Calculations on PbZrO3 (PZO) in No. 38 (-1.5% strain applied along the [010] axis) with DFT (PBEsol) yield a volume per atom of 14.4 Å3/atom. Measurements on unstrained PbZrO3 (Amm2) find a volume of 14.36 Å³/atom (diffraction). With PBE+D3(BJ), we obtain for beta-bismuth monoiodide (+3% strain applied along the [100] axis) a volume per atom of 40.1 Å3/atom. Experiment gives unstrained BiI (C2/m) a volume of 39.78 Å³/atom (diffraction). Calculations on ordered GaAs0.6Sb0.4 in No. 160 with PET-OMAD-S (machine-learned potential) yield a volume per atom of 25.0 Å3/atom. Calculations on CrWN2 in P63/mmc with DFT (PBEsol) (remark: doubtful) yield a volume per atom of 9.1 Å3/atom. With WC, we obtain for Ru (ruthenium) a volume per atom of 13.5 Å3/atom. Experimentally, it has a volume of 13.55 Å³/atom (diffraction). With DFT (PBE), we obtain for CdMgSn2O6 in R3 (-2.4% biaxial strain in the (11-20) plane) a volume per atom of 12.2 Å3/atom. With DFT (PBEsol), we obtain for Ca2PbZrO6 in No. 225 (remark: doubtful) a volume per atom of 14.1 Å3/atom. Calculations on Pd3NiGe2Si2 in No. 6 (+2% (001) biaxial strain) with DFT (PBE) yield a volume per atom of 15.6 Å3/atom. With MACE-MPA-0 (machine-learned potential), we obtain for Ta2HfNbCo6Ge2 in No. 156 a volume per atom of 13.4 Å3/atom. With AM05, we obtain for NiAs-type cobalt arsenide a volume per atom of 13.4 Å3/atom. Experimentally, CoAs (Cmcm) has a volume of 13.43 Å³/atom (diffraction). Calculations on CaAu2Si2 in I4/mmm with SCAN yield a volume per atom of 18.4 Å3/atom. Experimentally, it has a volume of 18.70 Å³/atom (diffraction). With GFN1-xTB (tight binding), we obtain for AlB3P4 in No. 44 a volume per atom of 18.8 Å3/atom. Calculations on WO3 in Cmcm with revPBE yield a volume per atom of 14.5 Å3/atom. In the lab, WO3 (P21/c) shows a volume of 13.24 Å³/atom (diffraction). With Stillinger-Weber (force field), we obtain for CdZn5S5Se in No. 156 (-1% (11-20) biaxial strain) a volume per atom of 20.9 Å3/atom. Calculations on AlN (aluminum nitride) in No. 216 with PET-OMAD-S+D3(BJ) (machine-learned potential) yield a volume per atom of 10.3 Å3/atom. In the lab, AlN (P63mc) shows a volume of 10.43 Å³/atom (diffraction). With GFN1-xTB (tight binding), we obtain for InGa2Al3P6 in No. 6 (+0.5% (010) biaxial strain) a volume per atom of 22.5 Å3/atom. Calculations on ordered In0.5Ga0.5P in No. 43 with DFT (PBE) yield a volume per atom of 23.9 Å3/atom. Calculations on CuPt-ordered GaAs0.5Sb0.5 in No. 160 (-0.75% (0001) biaxial strain) with DFT (LDA) yield a volume per atom of 24.7 Å3/atom. Calculations on GaP (gallium phosphide) in No. 166 (-1.6% (10-10) biaxial strain) with GFN1-xTB (tight binding) yield a volume per atom of 23.1 Å3/atom. In experiments on unstrained GaP (F-43m), the volume is 20.24 Å³/atom (diffraction). With DFT (LDA), we obtain for ordered Hg0.5Zn0.5Te in No. 115 a volume per atom of 30.5 Å3/atom. Calculations on Na2PtO2 in No. 71 with rev-vdW-DF2 yield a volume per atom of 13.8 Å3/atom. In experiments on it, the volume is 13.71 Å³/atom (diffraction). With DFT (PBEsol), we obtain for Mn4HgPb in No. 187 (+1.2% (10-10) biaxial strain) a volume per atom of 16.5 Å3/atom. Calculations on InBNAs in No. 160 with PET-OMat-S (machine-learned potential) yield a volume per atom of 15.3 Å3/atom. Calculations on Na2CdSe2 in No. 72 with DFT (LDA) yield a volume per atom of 24.3 Å3/atom. With DFT (PBEsol), we obtain for Pd4Se in No. 114 a volume per atom of 15.4 Å3/atom. Calculations on ordered CuZnAs0.25P0.75 in No. 215 with DFT (r2SCAN) yield a volume per atom of 15.3 Å3/atom. With DFT (r2SCAN), we obtain for GaAlN2 in Pmn21 a volume per atom of 10.9 Å3/atom. Calculations on Nb3MoS8 in No. 8 (+1.2% (100) biaxial strain) with PBE+D3(BJ) yield a volume per atom of 18.4 Å3/atom. Calculations on bct Sn in I4/mmm with DFT (PBE) yield a volume per atom of 27.7 Å3/atom. Measurements on Sn (I4/mmm) find a volume of 29.51 Å³/atom (diffraction). With EAM (force field), we obtain for W5Mo in No. 65 (-1% strain applied along the [100] axis) a volume per atom of 15.8 Å3/atom. With DFT (LDA), we obtain for Cu (copper) a volume per atom of 10.8 Å3/atom. Experimentally, it has a volume of 11.83 Å³/atom (diffraction). With DFT (r2SCAN), we obtain for ordered PbHf0.5Ti0.5O3 in No. 123 (at a pressure of 6 GPa) a volume per atom of 12.8 Å3/atom.